Cs2RbNbOF5 in I4mm, +2% biaxial strain in the (100) plane / r²SCAN / average volume per atom: 21.2 Å3/atom
VSeTe in P-3m1 / rev-vdW-DF2 / average volume per atom: 22.4 Å3/atom
In2MoWN6 in R3 / PET-OMat-S (machine-learned potential) / average volume per atom: 12.4 Å3/atom
TiHfIn intermetallic in P4/nmm / SG4 / average volume per atom: 20.8 Å3/atom
CrB-type VB, -1.5% [100] uniaxial strain / GGA-PBEsol / average volume per atom: 8.8 Å3/atom; vs expt.: unstrained VB (Cmcm): volume 9.16 Å³/atom (295 K, diffraction)
cesium potassium indium bromide CsK2InBr4 in I4/mmm / HSE / average volume per atom: 40.8 Å3/atom
LaCuGa intermetallic in P63/mmc / r²SCAN (remark: doubtful: it relaxed to a cell whose proportions differ from the given one's by over 8%) / average volume per atom: 22.6 Å3/atom
tungsten indium oxide WInO4 in P-3m1, under biaxial strain of -1% in the (10-10) plane / HSE / average volume per atom: 18.7 Å3/atom
UPdSn in P63/mmc / optB86b-vdW / average volume per atom: 20.3 Å3/atom
Ta2V intermetallic in I4/mmm / HSE12 / average volume per atom: 16.5 Å3/atom
palladium zinc oxide Pd3ZnO6 in Cmmm, -0.5% [010] uniaxial strain / PET-OMAD-S (machine-learned potential) / average volume per atom: 10.8 Å3/atom
Hf3PAs in Cmcm / optPBE-vdW / average volume per atom: 19.8 Å3/atom
Zr2Ti2BiSb in I4mm / GGA-PBEsol / average volume per atom: 20.6 Å3/atom
Cd6S2SeTe3 in Cm, under biaxial strain of +1% in the (001) plane / AM05 / average volume per atom: 30.8 Å3/atom
vanadium titanium carbide V4TiC5 in R-3m, under biaxial strain of -2% in the (0001) plane / PET-OMAD-S (machine-learned potential) / average volume per atom: 8.7 Å3/atom
Ru3Ni2Al5 in P2/m / GGA-PBEsol / average volume per atom: 12.7 Å3/atom
calcium nickel nitride Ca2NiN2 in C2/m, +1% [010] uniaxial strain / GGA-PBEsol / average volume per atom: 14.7 Å3/atom; vs expt.: unstrained Ca2NiN2 (I4/mmm): volume 15.56 Å³/atom (297 K, diffraction)
ordered ScHf0.5Zr1.5Al3 in P1 / PET-MAD-S 1.6 (machine-learned potential) / average volume per atom: 19.1 Å3/atom
Ni5Ag3 intermetallic in Fmmm, -3.6% [100] uniaxial strain / GGA-PBEsol / average volume per atom: 12.5 Å3/atom
SiGeSb2Se6 in R-3, R-3 order with 100% unlike pairs / rev-vdW-DF2 / average volume per atom: 26.6 Å3/atom
ordered Cs0.5K0.5Te0.5Se0.5 in P3m1 / r²SCAN / average volume per atom: 44.9 Å3/atom
bismuth vanadium chloride BiVCl6 in R-3 / SevenNet-0 (machine-learned potential) / average volume per atom: 27.0 Å3/atom
C12H8AgN5O3 in C2, at 1.5 GPa / rVV10 / average volume per atom: 10.0 Å3/atom; vs expt.: C12H8AgN5O3 (C2) at ambient pressure: volume 11.46 Å³/atom (293 K, diffraction)
C8H18N2Se4 in C2/m / rVV10 / average volume per atom: 11.7 Å3/atom
yttrium selenide YSe in F-43m / SCAN / average volume per atom: 32.2 Å3/atom; vs expt.: YSe (Fm-3m): volume 23.76 Å³/atom (diffraction)
calcium iron carbide CaFe2C2 in I4/mmm / PET-OMat-S (machine-learned potential) / average volume per atom: 11.8 Å3/atom
barium palladium sulfide BaPd2S4 in P21/m / r²SCAN / average volume per atom: 22.4 Å3/atom
cubic LaTiO3 in Pm-3m / MACE-MPA-0 (machine-learned potential) / average volume per atom: 12.4 Å3/atom; vs expt.: volume 12.05 Å³/atom (diffraction)
titanium molybdenum telluride Ti2MoTe6 in C2/m / r²SCAN+rVV10 / average volume per atom: 27.6 Å3/atom
Ga2Ge2O7 in C2/c / r²SCAN / average volume per atom: 12.1 Å3/atom
Y4SiO8 in C2/m / SevenNet-0 (machine-learned potential) / average volume per atom: 14.1 Å3/atom
NiCu4Al2 intermetallic in R-3m, +1.6% [11-20] uniaxial strain / r²SCAN / average volume per atom: 12.3 Å3/atom